Lu5Ge3 in I4/mcm | r²SCAN | shear modulus 47 GPa | Young's modulus 116 GPa
hexagonal TaC in No. 194 | a learned potential, on a structure that the potential relaxed and DFT didn't | volume by a learned potential, on a structure that it relaxed and DFT didn't 11.18 Å³ per atom | formation energy by a learned potential, on a structure that it relaxed and DFT didn't -0.663 eV per atom | energy above rivals by a learned potential, on a structure that it relaxed and DFT didn't 74 meV per atom [expt.: TaC (Fm-3m): volume 11.04 Å³/atom (diffraction); TaC (cubic, Fm-3m): formation enthalpy -143.1 kJ/mol (298 K)]
tetragonal Sr2RuMoO8 in No. 82 | a learned potential, on slabs that it relaxed and DFT didn't | mean surface energy of the equilibrium shape, from slabs that a learned potential relaxed and DFT didn't 0.66 J/m² | share of the equilibrium shape on its main form of face, from slabs that a learned potential relaxed and DFT didn't 54 % | flatness of the equilibrium shape, from slabs that a learned potential relaxed and DFT didn't 1.17 | elongation of the equilibrium shape, from slabs that a learned potential relaxed and DFT didn't 1 | sphericity of the equilibrium shape, from slabs that a learned potential relaxed and DFT didn't 0.93
Ca2Bi12Se21 in R-3 | r2SCAN+rVV10 | formation energy -0.59 eV per atom
Cs2Li2CuGaSe4 in C222, (010) surface | r²SCAN | surface energy 0.27 J/m²
hexagonal Ba2Mg4Ge3 in No. 189 | r²SCAN | net magnetic moment 0.00 μB per atom
monoclinic LiBe2BO4 in No. 7 | r²SCAN | density 2.97 g/cm³ | energy above competing phases 41 meV/atom | cohesive energy 6.07 eV/atom
rhombohedral Zr2VAl3(11-23) surface in No. 166 | GGA-PBEsol | surface energy 1.96 J/m²
orthorhombic Gd3NTe3 in No. 62 | r²SCAN | bulk modulus 46 GPa
orthorhombic CsLi2AlAs2 in No. 72 | r2SCAN+rVV10 | shear modulus 23 GPa | Young's modulus 55 GPa
Zr2InC MAX phase | r²SCAN | volume 18.4 Å³ per atom
trigonal La6Ti4TcSb6SiO36 in No. 143 | r²SCAN | formation energy -2.72 eV per atom
monoclinic PuB2O6 in No. 15 | r2SCAN+rVV10 | density 5.39 g/cm³ | energy above competing phases -7 meV/atom | cohesive energy 6.38 eV/atom
PbCdTeO6 in C2 | r²SCAN | volume 13.2 Å³ per atom
Y2Tc3Ga in P63/mmc | r²SCAN | net magnetic moment 0.00 μB per atom
tetragonal Ru2Nb3O10(103) surface in No. 136 | r²SCAN | surface energy 1.43 J/m²